First-principles data

| Crystal | Symmetry | System | expt. | Functional | Volume [Å³ per atom] |
|---|---|---|---|---|---|
| monoclinic In2Al | C2/m | - | - | DFT-PBEsol | 22.7 |
| trigonal ordered Sn0.25Ge0.625Si0.125 | P3m1 | [0001] axis strained uniaxially by +3% | - | DFT (LDA) | 24.7 |
| tetragonal La2YGe | P4/mmm | - | - | r²SCAN+SOC | 27.9 |
| tetragonal TaCuPtPd | I-4m2 | - | - | DFT-PBEsol | 14.5 |
| monoclinic Ba2LaNbO6 | C2/m | [100] axis strained uniaxially by +2% | unstrained Ba2LaNbO6 (C2/m): volume 16.10 Å³/atom (diffraction) | LC-ωPBE | 16.1 |
| orthorhombic K2PdTe2 | Immm | - | - | DFT-PBEsol | 31.8 |
| Ga3AlP2As2 | Pmm2 | at 1.5 GPa | - | AM05 | 21.1 |
| monoclinic Y2Si2S7 | C2/m | - | - | DFT-r2SCAN | 24.5 |